PBE predicts that the (010) surface plane of BaSrF2I2 in P21/m (9.1 Å thick layer) (remark: doubtful: it includes the strain energy of another functional's geometry) has a surface energy of 0.3 J m-2.
RPBE predicts that N substituting for O (site 2 of 2) in GeSiO4 in C2221 (1 in 16) has a M_tot per cell of 1 μ_B and a highest spin moment of any atom of 0.298 μ_B.
r2SCAN gives CsGeBr2Cl in Cm a ΔE_f of -1.4 eV per atom.
r²SCAN+D3(BJ)-ATM predicts that neutral antisite W on the Mg sublattice (WMg) in strontium magnesium tungstate (Sr2MgWO6) in I4/m (40-atom supercell) (remark: doubtful) has a M_tot per cell of 2 μ_B and a highest spin moment of any atom of 0.669 μ_B.
PBE predicts that F at the O position (FO) in cadmium(II) oxide (CdO) in P42/mnm (1 out of 16) (remark: doubtful) has an energy of substitution of -1.5 eV.
r²SCAN+rVV10 predicts that the (001) surface of NbPS in Immm (17.9 Å film) has an E_vac − E_F of 5.2 eV.
PBEsol predicts that the (100) surface plane of ordered Sc0.5In0.5N in C2/m (14.5 Å thick layer) has a surface energy of 2.2 J m-2.
LDA predicts that PdNiSi2 in P21/m has a DOS near E_F (about ±0.4 eV) of 0.321 states/eV per atom.
PBE predicts that the (10-10) surface plane of wurtzite boron phosphide (5.5 Å thick layer) has an ionization potential of 5.5 eV.
PBEsol gives NiCoO2 in R-3m a mean magnitude of the group velocity on the Fermi surface of 2.290 10⁵ m/s.
AM05 predicts that D023 zirconium trialuminide in I4/mmm has a V/N of 17 Å3/atom. Measurements on it find a volume of 17.34 Å³/atom (diffraction).
PBEsol predicts that the (100) surface plane of Ca4AsSbO in I4mm (9.1 Å thick layer) has a surface energy of 0.8 J m-2.
PET-OMAD-S+D3(BJ) (machine-learned potential) predicts that the (11-20) surface of In2CTe in R3m (4.0 Å film) has a surface energy of 0.7 J m-2.
PBE gives the (100) surface plane of 2H Cu3Al martensite (4.2 Å thick layer) an E_vac − E_F of 4.6 eV.
PET-OMat-S (machine-learned potential) gives Ga3As2Sb in Imm2 a ΔE_f of -0.3 eV per atom.
rev-vdW-DF2 gives Pt6SeS5Te6 in P31m a DOS near E_F (about ±0.4 eV) of 0.390 states/eV per atom.
optB86b-vdW gives ordered TaBr2.5Cl1.5 in Cm (remark: doubtful: it includes the strain energy of another functional's geometry) a ΔE_f of -1.3 eV per atom.
PBEsol predicts that ordered Mg0.5Zn0.5Te in P3m1 has a unit-cell edge length a of 4.400 Å, a c of 7.303 Å, a volumetric mass density of 4.677 g cm⁻³, an average distance from each atom to its closest neighbor of 2.672 Å and a mean nearest-neighbour (NN) distance of zinc for a coordination number of 4 of 2.664 Å.
PBE gives a neutral Cl vacancy (VCl) in thallium(I) chloride (TlCl) in Fm-3m (32-atom supercell) a mean outward displacement of first-shell atoms from the defect site of -0.072 Å and a displacement d_max of the most displaced host atom of 0.102 Å.
r²SCAN+D3(BJ) predicts that an ultrathin sheet of TiPBr in P3m1 (thickness of 3 layers) (remark: doubtful) has a conduction band minimum below the vacuum level of 4.1 eV.
HSE06 predicts that the (11-20) surface of GaAl3P3As in R3m (7.8 Å film) has a conduction band minimum below the vacuum level of 4.1 eV.
PBEsol gives Bi substituting for Sb in LiCaSb in P4/nmm (under +1% of biaxial strain in the (001) plane (on the ordered crystal's own axes), 1 in 8) an energy of substitution of 0.4 eV.
WC gives the (110) surface plane of indium bismuthide (InBi) in F-43m (9.7 Å thick layer) a conduction band minimum below the vacuum level of 3.8 eV.
rVV10 predicts that an ultrathin sheet of silver nitrite (AgNO2) in Imm2 (thickness of 3 layers) has a calculated E_gap of 0.8 eV.